{"compound": "ordered AlP0.2Sb0.8", "space_group": "No. 82", "system": "-2.4% biaxial strain in the (001) plane", "method": "r2SCAN", "volume [Å³/atom]": 26.7}
{"compound": "MoO3-II", "system": "+1.5% uniaxial strain along [001]", "method": "r2SCAN+rVV10", "longest distance from O to its first shell of neighbours [Å]": 1.937, "mean transverse strain [%]": -0.152}
{"compound": "In2Al3As4P", "space_group": "No. 160", "method": "PBEsol", "computed band gap [eV]": 0.78}
{"compound": "AgMnInS3", "space_group": "P1", "system": "-1% biaxial strain in the (001) plane", "method": "SevenNet-l3i5 (machine-learned potential)", "volume [Å³/atom]": 23.7}
{"compound": "HfVSnS6", "space_group": "No. 146", "method": "LDA", "density of states within about 0.2 eV of the Fermi level [states/eV per atom]": 0.367}
{"compound": "Ag2ZnGeS4", "space_group": "I-42m", "method": "HSE06", "elastic constant C13 [GPa]": 51.76, "elastic constant C33 [GPa]": 91.94, "elastic constant C44 [GPa]": 28.08, "Poisson's ratio (Hill average)": 0.339, "longitudinal speed of sound in a polycrystal [km/s]": 4.460, "transverse speed of sound in a polycrystal [km/s]": 2.204}
{"compound": "NaAlGe", "space_group": "No. 216", "method": "PET-OMAD-S (machine-learned potential)", "volume [Å³/atom]": 20.9, "lab value": "NaAlGe (P4/nmm): volume 21.46 Å³/atom (diffraction)"}
{"compound": "Ba2Nb2O7", "space_group": "No. 12", "system": "+3% uniaxial strain along [010]", "method": "r2SCAN", "lattice constant a [Å]": 7.931, "lattice constant b [Å]": 10.82, "lattice constant c [Å]": 5.396, "density [g/cm³]": 4.208, "mean distance to the nearest neighbour [Å]": 1.993, "shortest distance from O to its first shell of neighbours [Å]": 1.827}
{"compound": "Ta2AlC MAX phase", "method": "HLE17", "density of states within about 0.2 eV of the Fermi level [states/eV per atom]": 0.373}
{"compound": "In2Ga3NAs4", "space_group": "No. 160", "system": "+3% biaxial strain in the (0001) plane, other dimensions held", "method": "PET-OMat-S (machine-learned potential)", "lowest optical phonon at the zone centre (negative if imaginary) [cm⁻¹]": 35.01}
{"compound": "Sn2PbSi", "space_group": "No. 122", "method": "r2SCAN+SOC", "density of states within about 0.2 eV of the Fermi level [states/eV per atom]": 0.054}
{"compound": "LiInS2", "space_group": "No. 141", "method": "SevenNet-l3i5 (machine-learned potential)", "formation energy [eV/atom]": -0.86}
{"compound": "YPdP", "space_group": "P63/mmc", "method": "vdW-DF3-opt2", "lowest optical phonon at the zone centre (negative if imaginary) [cm⁻¹]": 28.80}
{"compound": "Zr6Cr3NiIr2", "space_group": "No. 65", "method": "PBEsol", "remark": "without LO-TO splitting", "highest zone-center phonon [cm-1]": 243}
{"compound": "CuAgSe4O10", "space_group": "P-1", "method": "MACE-MPA-0+D3(BJ) (machine-learned potential)", "remark": "without LO-TO splitting", "highest zone-center phonon [cm-1]": 752}
{"compound": "Y2C3N6", "space_group": "No. 12", "system": "+2.4% biaxial strain in the (001) plane", "method": "LC-ωPBE", "volume [Å³/atom]": 13.2}